Computed values

Compound & Symmetry & Case & Method & Remark & Result & experiment \\
\hline
LuF₃ & P-3m1, #164 & +2.4% biaxial strain in the (0001) plane & PET-MAD-S 1.6 (machine-learned potential) & - & volume 14.4 A^3/atom & - \\
In2GaP3 & Cc & - & DFT (PBE) & - & volume 24.4 A^3/atom & - \\
GeSc₂SeTe₃ & R3m, #160 & - & rev-vdW-DF2 & - & ρ_calc 5.497 g/cm3; average nearest-neighbor distance 2.809 Å; unit-cell edge length a 3.984 Å; c lattice constant 41.15 Å; avg. NN distance at the Sc site (6 neighbors) 2.836 Å & - \\
gamma-AgI & - & started as I-4m2 & PET-OMat-S (machine-learned potential) & - & volume 36.4 A^3/atom & volume = 34.31 Å³/atom (diffraction) \\
Mo₅B₆ & Cmmm, #65 & +1.5% biaxial strain in the (001) plane & DFT (PBEsol) & - & unit-cell edge length a 3.113 Å; unit cell dimension b 22.62 Å; c lattice constant 3.098 Å; ρ_calc 8.292 g/cm3; average nearest-neighbor distance 2.056 Å; shortest Mo–X distance (X in the first shell) 2.285 Å & - \\
Te₂P₂O₉ & Cc, #9 & - & PBE0@PBE & - & calculated direct band gap 5.864 eV & band gap = 4.3 eV \\
Ce₂CuS₄ & I4/mmm, #139 & - & DFT (PBEsol) & - & ΔH_f -1.42 eV per atom & - \\
calcite-type ZnCO₃ & - & +1.5% biaxial strain in the (0001) plane, other dimensions held & HSE06@PBE & - & calculated bandgap energy 5.74 eV & - \\
Cr₃PbP & P-42₁m, #113 & on the lattice of Cr3SnP & r2SCAN+rVV10 & doubtful & electronic density of states near the Fermi level (within about 0.2 eV) 0.443 states/eV per atom; spin polarization around the Fermi energy 47.06 %; highest spin moment of any atom 3.169 μB & - \\
ordered Si₀.₅Ge₀.₅O₂ & Cmmm, #65 & - & TPSS & - & ΔH_f -2.20 eV per atom & - \\
ordered Ba₀.₅Sr₀.₅HfO₃ & P4/mmm, #123 & -2% biaxial strain in the (100) plane & DFT (PBEsol) & doubtful & hole conductivity effective mass (directional harmonic mean) 1.176 m0 & - \\
ordered Sn₀.₅Si₀.₅O₂ & P2₁, #4 & - & HSE06@PBE & - & calculated bandgap energy 4.94 eV & - \\
ordered AlP₀.₂₅As₀.₇₅ & Pmm2, #25 & - & MACE-MPA-0 (machine-learned potential) & - & ΔH_f -0.52 eV per atom & - \\
LiAg₂PS₄ & I-42m, #121 & - & PET-OMat-S (machine-learned potential) & - & polycrystalline shear modulus in the Voigt-Reuss-Hill approximation 14.35 GPa; Young's modulus (Voigt–Reuss–Hill average) 38.74 GPa; C11 54.91 GPa; C12 32.36 GPa; C13 38.54 GPa; C33 62.36 GPa & - \\
GaB₆As₅Sb₂ & R3m, #160 & - & DFT (PBEsol) & - & ΔH_f 0.16 eV per atom & - \\
AgO₄I & I-42m, #121 & +1% biaxial strain in the (001) plane & PBE+D3(BJ) & - & unit-cell edge length a 5.272 Å; c lattice constant 7.040 Å; ρ_calc 5.071 g/cm3; average nearest-neighbor distance 1.921 Å; shortest O–X distance (X in the first shell) 1.811 Å; longest center-to-vertex distance in the O coordination polyhedron 1.811 Å & unstrained AgO4I (I41/a): density = 5.57 g/cm³ \\